First-principles data

When the sodium chromium selenide NaCrSe2 (P-3m1) (under 4.5 GPa) is calculated with HSE, the magnetic moment is 0.75 μ_B/atom. Experiment gives NaCrSe2 (R-3m) at ambient pressure a saturation moment per atom of 0.75 μB (single crystal, in a saturating field, 2 K, SQUID magnetometry).
When the Zr-Pt-Co compound ZrPt5Co2 (I4/mmm) (ferromagnetic (110) sheets with alternating magnetization) is calculated with HSE12s, the magnetic moment is 0.00 μ_B/atom.
When the lanthanum iron cobalt oxide La2FeCoO6 (R-3) (under uniaxial strain of -2.25% in the [0001] direction) is calculated with BLYP, the magnetic moment is 0.50 μ_B/atom.
We ran r²SCAN on the strontium vanadium oxide SrV3O8 (P21/m) and found that its magnetic moment is 0.08 μ_B/atom.
When the Fe-Pt compound Fe2Pt7 (P-62m) is calculated with optPBE-vdW, the magnetic moment is 0.95 μ_B/atom.
We ran GGA-PBEsol on B35 FeGe (under uniaxial strain of +0.8% in the [11-20] direction) and found that its magnetic moment is 0.65 μ_B/atom. Experiment gives unstrained FeGe (B20, P213) a saturation moment per atom of 0.5 μB (bulk, field-saturated helimagnet).
We ran HSE on the Zn-Mn-Pt compound Zn5MnPt6 (Immm) (remark: not the ground state) and found that its magnetic moment is 0.39 μ_B/atom.
When MnFe5Al6 (P4/mmm) is calculated with LAK (remark: doubtful: the cells may be in different spin or electronic states, so their differences needn't come from the stated change), the magnetic moment is 1.05 μ_B/atom.
When MnPt2Al (Cmmm) (+3% biaxial strain in the (010) plane, other dimensions held) is calculated with WC (remark: not the ground state), the magnetic moment is 1.08 μ_B/atom.
We ran GGA-PBEsol on the nickel cobalt germanide NiCo6Ge (P-6m2) (biaxial ε_∥ = -1.5%, (0001) plane) and found that its magnetic moment is 1.14 μ_B/atom.
We ran HSE on the molybdenum vanadium telluride Mo3VTe8 (Pmm2) and found that its magnetic moment is 0.08 μ_B/atom.
When the Mg-Rh-Co-Ga compound MgRh4CoGa2 (P4/mmm) ([001]–[110] shear strain: +2.4%) is calculated with DFT-LDA, the magnetic moment is 0.38 μ_B/atom.
When the lithium neptunium oxide Li4NpO5 (I4/m) is calculated with HSE, the magnetic moment is 0.10 μ_B/atom.
We ran DFT-LDA on MnSn2O2Cl2 (C2/m) (spins up-up-down) and found that its magnetic moment is 0.24 μ_B/atom.
We ran HSE on the Co-In-Ni compound Co4In3Ni3 (P3m1) (constrained to the Co4Pd3Ni3 lattice) and found that its magnetic moment is 0.98 μ_B/atom.
We ran GGA-PBEsol on the Mn-Pt-Sn compound MnPtSn (F-43m) (constrained to the UPtSn lattice) and found that its magnetic moment is 1.36 μ_B/atom. Experiment gives unstrained MnPtSn (C1b, F-43m) a saturation moment per atom of 1.17 μB.
We ran BLYP on the Au-Co compound Au7Co (Fm-3m) (remark: not the ground state) and found that its magnetic moment is 0.22 μ_B/atom.
When the Co-Rh-Al compound CoRhAl (F-43m) (constrained to the CoCuAl lattice) is calculated with r²SCAN, the magnetic moment is 0.74 μ_B/atom.
We ran HSE12s on the Fe-Ir-Cu compound FeIr6Cu (P4/mmm) (under uniaxial strain of -2.4% in the [110] direction) and found that its magnetic moment is 0.85 μ_B/atom.
When the Ba-Ca-Mn-Bi compound BaCaMn4Bi4 (Pm) is calculated with WC (remark: not the ground state), the magnetic moment is 1.36 μ_B/atom.
We ran r²SCAN on the cesium molybdenum oxide Cs3MoO8 (I-42m) and found that its magnetic moment is 0.08 μ_B/atom.
We ran GGA-PBEsol on the scandium chromium silicide ScCr2Si2 (I4/mmm) (constrained to the SmCr2Si2 lattice) (remark: doubtful) and found that its magnetic moment is 0.24 μ_B/atom.
When the Fe-Pt compound FePt3 (P4/mmm) is calculated with LDA (VWN), the magnetic moment is 0.00 μ_B/atom. Experiment gives Fe0.25Pt0.75 (alloy, Fm-3m) a saturation moment per atom of 0.94 μB (4.2 K, magnetization).
We ran r²SCAN on the Ta-Mn-Al compound Ta2Mn3Al (Cmmm) (remark: doubtful: the run may have ended in a false, metastable or unconverged electronic or spin state) and found that its magnetic moment is 0.77 μ_B/atom.
When Co2PdPt2 (C2/m) (on the lattice of Co2PdNi2) is calculated with r²SCAN, the magnetic moment is 0.97 μ_B/atom.
When the Ca-Ni-In compound Ca3Ni2In7 (Cmmm) is calculated with GGA-PBE, the magnetic moment is 0.00 μ_B/atom.
When the tantalum molybdenum oxide Ta2MoO6 (P-31m) is calculated with HSE, the magnetic moment is 0.44 μ_B/atom.
We ran LDA (VWN) on Eu2O2Te (P-3m1) and found that its magnetic moment is 2.51 μ_B/atom.
When SnV2S5Te (P3m1) (biaxial ε_∥ = +0.5%, (0001) plane) is calculated with DFT-LDA, the magnetic moment is 0.10 μ_B/atom.
We ran r²SCAN on the Nb-Co-Ir-Ni compound Nb2CoIrNi8 (P-4m2) and found that its magnetic moment is 0.34 μ_B/atom.
We ran HISS on the titanium silicide Ti3Si (Fm-3m) and found that its magnetic moment is 0.49 μ_B/atom.
We ran HISS on PtCo4Ni3 (Pmm2) (+2% biaxial strain in the (010) plane, other dimensions held) (remark: doubtful: the cells may be in different spin or electronic states, so their differences needn't come from the stated change) and found that its magnetic moment is 1.37 μ_B/atom.